Computed values

| Crystal | Space group | System | Method | Average volume per atom [Å³/atom] | experiment |
|---|---|---|---|---|---|
| Bi$_2$CaMg$_2$ | P$\bar{3}$m1 | biaxially strained by +0.5% in the (0001) plane | DFT-PBEsol | 29.7 | unstrained Bi2CaMg2 (P-3m1): volume = 29.76 Å³/atom (diffraction) |
| CrN$_3$Sr$_3$ | P6$_3$/m | external pressure of 5 GPa | PET-OMat-S (machine-learned potential) | 18.5 | - |
| AlCu | P$\bar{1}$ | - | DFT (r2SCAN) | 13.7 | AlCu (C2/m): volume = 14.03 Å³/atom (diffraction) |
| gallium(III) antimonide-I | - | external pressure of 2 GPa | DFT (r2SCAN) | 27.8 | - |
| zinc-blende tin monocarbide | - | - | SevenNet-l3i5 (machine-learned potential) | 16.5 | - |
| ordered Mg$_{0.5}$Zn$_{0.5}$O | P3m1 | - | DFT-PBE | 12.3 | - |
| BiSn | Cmce | - | DFT (r2SCAN) | 29.8 | - |
| MoN$_3$W$_2$ | P$\bar{6}$m2 | - | rSCAN | 10.2 | - |
| CuPtSn$_2$ | Pnnm | biaxially strained by -3% in the (001) plane | PET-OMAD-S (machine-learned potential) | 18.6 | - |
| RuFeNiAl | F-43m | - | DFT-PBE | 12.7 | - |
| ThCr2Si2-type As$_2$BaCo$_2$ | I4/mmm | - | SevenNet-0 (machine-learned potential) | 20.0 | - |
| Nb$_2$O$_5$ (niobia) | Pmm2 | biaxially strained by +3% in the (001) plane | DFT-PBE | 13.2 | unstrained Nb2O5 (C2/c): volume = 11.91 Å³/atom (diffraction) |
| 1T-stannic selenide | P$\bar{3}$m1 | biaxially strained by -3% in the (0001) plane | SevenNet-0+D3(BJ) (machine-learned potential) | 24.3 | unstrained SnSe2 (P-3m1): volume = 25.73 Å³/atom (diffraction) |
| HP3-silicon(IV) sulfide | - | - | DFT (r2SCAN) | 22.3 | volume = 21.34 Å³/atom (diffraction) |
| B$_3$Ga$_2$N$_3$P$_2$ | Cm | external pressure of 5 GPa | PET-OMat-S (machine-learned potential) | 10.2 | - |
| CaPbF4 | R-3m | -2% biaxial strain in the (0001) plane | PET-MAD-S 1.6 (machine-learned potential) | 15.1 | - |
| Sr2ZrSnO6 | P4/m | -1% biaxial strain in the (001) plane | DFT-PBEsol | 13.3 | - |
| AlB$_3$P$_4$ | P$\bar{4}$m2 | - | WC | 13.5 | - |
| β-MgPd3 | Pm-3m | - | SevenNet-0 (machine-learned potential) | 15.7 | - |
| ordered In$_{0.25}$Ga$_{0.75}$As | P3m1 | - | DFT-PBE | 25.2 | - |
| Sc2YN3 | I4/mmm | - | DFT-PBEsol | 12.3 | - |
| Fe$_2$MnPd$_4$Pt$_5$ | Pmm2 | +1% uniaxial deformation along [010] | CHGNet 0.3.0 (machine-learned potential) | 14.9 | - |
| Co$_2$Pd | I4/mmm | - | EAM (force field) | 12.6 | - |
| fcc palladium | - | - | DFT-PBEsol | 14.6 | volume = 14.75 Å³/atom (diffraction) |
| B$_2$CoPd | Pmn2$_1$ | - | PET-OMat-S (machine-learned potential) | 9.2 | - |
| Ni2In-type dicobalt germanide | - | - | DFT-PBE | 11.6 | - |
| MoFeB | P-62m | - | MACE-MPA-0 (machine-learned potential) | 10.2 | - |
| ordered Ta$_5$Ge$_{2.5}$Si$_{0.5}$ | Fmm2 | biaxially strained by +1.2% in the (001) plane | DFT-PBEsol | 16.4 | - |
| ordered Mg$_{0.5}$Cd$_{0.5}$S | R$\bar{3}$m | - | PBE+D3(BJ) | 18.5 | - |
| Sr2PtTeO6 | I4/m | at 4 GPa | PET-MAD-S 1.6 (machine-learned potential) | 13.2 | - |
| AuO$_6$Pb$_2$Ta | Fm$\bar{3}$m | - | PET-MAD-S 1.6 (machine-learned potential) | 13.9 | - |
| Sn4S2SeTe | Pm | - | DFT (LDA) | 25.7 | - |